{"formula": "HfZrCl₈", "sg": "P2", "case": "at 2 GPa", "xc": "vdW-DF-cx", "volume [Å³/atom]": 23.7}
{"formula": "HfSi", "sg": "Cmmm", "xc": "LAK", "volume [Å³/atom]": 17.9, "observed": "HfSi (Pnma): volume 16.97 Å³/atom (diffraction)"}
{"formula": "Ta₃NbIr₄", "sg": "I4/mmm", "xc": "PBE", "volume [Å³/atom]": 16.1}
{"formula": "SrAl₂SnO₆", "sg": "I4̄2m", "case": "at 4 GPa", "xc": "PBEsol", "volume [Å³/atom]": 10.1}
{"formula": "ZrO2", "sg": "P42/nmc", "case": "-2% biaxial strain in the (001) plane", "xc": "PBE", "volume [Å³/atom]": 11.2, "observed": "unstrained ZrO2 (P42/nmc): volume 11.16 Å³/atom (diffraction)"}
{"formula": "LaYAl2O6", "sg": "P4/mmm", "xc": "PET-OMat-S (machine-learned potential)", "volume [Å³/atom]": 10.6}
{"formula": "YHf₂Zr", "sg": "Pmm2", "xc": "r²SCAN", "volume [Å³/atom]": 24.6}
{"formula": "Ni3Pb2S2", "sg": "R-3m", "xc": "AM05+U", "volume [Å³/atom]": 16.2, "observed": "volume 17.51 Å³/atom (diffraction)"}
{"formula": "Cd₃SSeTe", "sg": "Cc", "xc": "PBEsol", "volume [Å³/atom]": 28.8}
{"formula": "perovskite InCrO₃", "xc": "PBEsol", "remark": "not the ground state", "volume [Å³/atom]": 10.4}
{"formula": "PbTi₂SnO₆", "sg": "P4/mmm", "xc": "PBEsol", "volume [Å³/atom]": 11.9}
{"formula": "SnSiC2", "sg": "Pmm2", "xc": "PBEsol", "volume [Å³/atom]": 14.7}
{"formula": "ZrCo₂", "sg": "Fd3̄m", "xc": "PBE", "volume [Å³/atom]": 13.6, "observed": "volume 13.89 Å³/atom (diffraction)"}
{"formula": "Hf3TiB4", "sg": "Cmmm", "case": "at 12 GPa", "xc": "SevenNet-l3i5 (machine-learned potential)", "volume [Å³/atom]": 12.7}
{"formula": "ScGa₂BN₄", "sg": "P3m1", "xc": "r²SCAN", "volume [Å³/atom]": 10.8}
{"formula": "BaPt₅", "sg": "P6/mmm", "case": "under biaxial strain of -1.5% in the (0001) plane", "xc": "PBE", "volume [Å³/atom]": 19.4}
{"formula": "Pb2ZrSiO6", "sg": "Amm2", "xc": "PBE", "volume [Å³/atom]": 13.9}
{"formula": "VNbC2", "sg": "P-6m2", "case": "-2% biaxial strain in the (0001) plane", "xc": "PET-OMat-S (machine-learned potential)", "volume [Å³/atom]": 10.0}
{"formula": "In₂GaP₃", "sg": "P3m1", "case": "under biaxial strain of -1% in the (0001) plane", "xc": "GFN1-xTB (tight binding)", "volume [Å³/atom]": 24.6}
{"formula": "WMoS₂Se₂", "sg": "P3m1", "case": "under biaxial strain of -1.2% in the (0001) plane", "xc": "rev-vdW-DF2", "volume [Å³/atom]": 19.0}
{"formula": "Co3Pd2Ni2", "sg": "R3m", "case": "-0.8% biaxial strain in the (0001) plane", "xc": "PBE", "volume [Å³/atom]": 12.2}
{"formula": "MgZn₅O₆", "sg": "Cm", "case": "+2.4% [100] uniaxial strain", "xc": "MACE-MPA-0+D3(BJ) (machine-learned potential)", "volume [Å³/atom]": 12.2}
{"formula": "SrFeZrTiO₆", "sg": "F4̄3m", "xc": "PBE", "volume [Å³/atom]": 12.9}
{"formula": "Zr₂TiS₆", "sg": "C2/m", "xc": "LDA", "volume [Å³/atom]": 19.6}
{"formula": "Pd2AuBi", "sg": "Fm-3m", "xc": "PET-MAD-S 1.6 (machine-learned potential)", "volume [Å³/atom]": 18.3}
{"formula": "HfTi5C3N3", "sg": "Cm", "case": "+3.6% biaxial strain in the (100) plane", "xc": "r²SCAN", "volume [Å³/atom]": 10.8}
{"formula": "MgAl₂O₄ spinel", "sg": "Fd3̄m", "case": "at 10 GPa", "xc": "CHGNet 0.3.0 (machine-learned potential)", "volume [Å³/atom]": 9.3, "observed": "MgAl2O4 (Fd-3m) at ambient pressure: volume 9.87 Å³/atom (diffraction)"}
{"formula": "SiSn", "sg": "I4̄m2", "xc": "PBE", "volume [Å³/atom]": 21.9}
{"formula": "Al₂NP", "sg": "R3m", "case": "-0.5% [11̄00] uniaxial strain", "xc": "PET-OMAD-S (machine-learned potential)", "volume [Å³/atom]": 14.9}
{"formula": "RuIrCo2", "sg": "C2/m", "xc": "PET-OMat-S (machine-learned potential)", "volume [Å³/atom]": 12.6}
{"formula": "Na₄Mn₂O₅", "sg": "Fddd", "xc": "PBE+U", "volume [Å³/atom]": 12.6, "observed": "volume 12.05 Å³/atom (diffraction)"}
{"formula": "CsCl-type YRh", "xc": "PBEsol", "volume [Å³/atom]": 19.3, "observed": "volume 19.77 Å³/atom (diffraction)"}